Computed values

r²SCAN run on Sn₂Si₂CGe₃ in R3m finished: ΔH_f = 0.50 eV per atom
GGA-PBEsol run on Ag₂AuSn in P3m1 (remark: doubtful) finished: electronic DOS in a window of about ±0.2 eV centered on the Fermi energy = 0.303 states/eV per atom, average v_F = 11.09 10⁵ m/s
GGA-PBE run on Co in Fm-3m (remark: doubtful) finished: isotropic Poisson ratio (VRH) = 0.295, longitudinal sound velocity v_l (polycrystalline) = 6.231 km/s [experiment: Poisson's ratio 0.337 (β (fcc), 298 K); Co (P63/mmc): longitudinal speed of sound 5.827 km/s (298 K)]
GGA-PBEsol run on Ca2N in R-3m, at 4.5 GPa finished: ρλ figure of merit for basal-plane transport = 20.73 10⁻¹⁶ Ω m², ρ × λ parallel to the c axis = 161.6 10⁻¹⁶ Ω m²
GGA-PBEsol run on α-B₆O, -1.5% [0001] uniaxial strain finished: calculated E_gap = 1.86 eV
GGA-PBE run on RuNiGe₂ in P2₁ finished: length of lattice vector a = 4.752 Å, unit-cell parameter b = 4.827 Å, cell parameter along the c axis = 4.808 Å, density = 9.184 g/cc, mean NN distance = 2.444 Å, conventional unit-cell parameter β = 90.13 °
rSCAN run on CrPSe4, sheet finished: magnetization M = 0.50 μB per atom
GGA-PBE run on L10 AuAg in P4/mmm, +1% biaxial strain in the (100) plane finished: cell parameter along the c axis = 4.253 Å, density = 14.03 g/cc, mean NN distance = 2.886 Å, minimum first-shell distance around Ag = 2.886 Å, largest Ag–ligand distance in the first coordination shell = 2.960 Å, strain perpendicular to the (100) plane = -0.828 %